Formula & Symmetry & Functional & Result & observed \\
\hline
La₂CoIr₃P₄ & No. 115 & r2SCAN meta-GGA & modulus of elasticity in shear 78.6 GPa; Young modulus 204 GPa; Poisson ratio 0.30; calculated density 10.2 g cm⁻³; bulk modulus (K) 166 GPa; universal anisotropy factor A_U 0.10 & - \\
CsCuPS3 & P21/c & r2SCAN+rVV10 shifted to the HSE06 gap & n (λ = 589 nm, E at 29° to c) 2.16; refractive index n_b at 589 nm 2.22; principal refractive index at 589 nm (42° from a) 2.41 & - \\
YZrRh & No. 189 & r2SCAN meta-GGA & mean atomic volume 22 A^3/atom & - \\
DyCo(CN)₆ & No. 194 & r2SCAN meta-GGA & VB1–VB2 splitting 0.00 eV & - \\
K₂SrCd₂Se₄ & No. 12 & HSE06 hybrid DFT & theoretical minimum direct band gap 2.13 eV; theoretical fundamental gap including spin–orbit effects 2.08 eV & - \\
orthorhombic Sr₂Si & - & r2SCAN meta-GGA & pressure coefficient of the band gap dE_g/dP -34.6 meV/GPa; theoretical ∂E_g/∂(ln V) 1.05 eV; theoretical V(∂E_g^dir/∂V) 1.05 eV; bulk modulus (K) 30.5 GPa & - \\
CsPbPuI₆ & No. 149 & r2SCAN+U & site-resolved magnetic moment (Pu) 4.93 μB & - \\
ZrV₂Te₆ & No. 12 & r2SCAN+rVV10 & Zr 4d contribution to N(E_F) in states per eV per Zr atom 0.28; V 3d contribution to N(E_F) in states per eV per V atom 1.01; Te 5s contribution to N(E_F) in states per eV per Te atom 0.011; Te 5p contribution to N(E_F) in states per eV per Te atom 0.35 & - \\
Na6PbO5 & I4mm & r2SCAN+SOC & valence-band spin-splitting energy 0.00 meV; conduction-band spin splitting Δ_c 0.00 meV & - \\
MgHfPd₂Ga₂ & No. 164 & r2SCAN meta-GGA & imaginary part of the interband dielectric function at 3 eV 11; imaginary part of the interband dielectric function at 5 eV 7.6 & - \\
Ca₂Cu₄GaSn₃ & No. 115 & r2SCAN meta-GGA & avg. Bader vol. (Ca) 14.6 Å^3; avg. Bader vol. (Cu) 18.0 Å^3; avg. Bader vol. (Ga) 20.0 Å^3; avg. Bader vol. (Sn) 26.3 Å^3 & - \\
Ni₂Te₂BrCl & No. 25 & r2SCAN+rVV10 & density of states at the Fermi energy including spin-orbit interaction 0.34 per eV per atom & - \\
ThGa₂ & No. 141 & r2SCAN meta-GGA & formation energy per atom -0.7 eV atom⁻¹ & formation enthalpy = -165.3 kJ/mol (298.15 K, high-temperature gallium solution calorimetry) \\
La₂MgSnN & No. 123 & r2SCAN meta-GGA & reflectance trough wavelength 500 nm; R at the reflectance dip 42 % & - \\
V6CoGe & Pm-3 & r2SCAN meta-GGA & T_CW -125 K & - \\
Cs2LiIrH6 & P-3m1 & r2SCAN+SOC & valence-band spin-splitting energy 0.00 meV; coefficient α of the SOC-induced valence-band spin splitting 0.00 eV Å; conduction-band spin splitting Δ_c 0.00 meV; coefficient α of the linear-in-k spin splitting in the conduction band 0.00 eV Å & - \\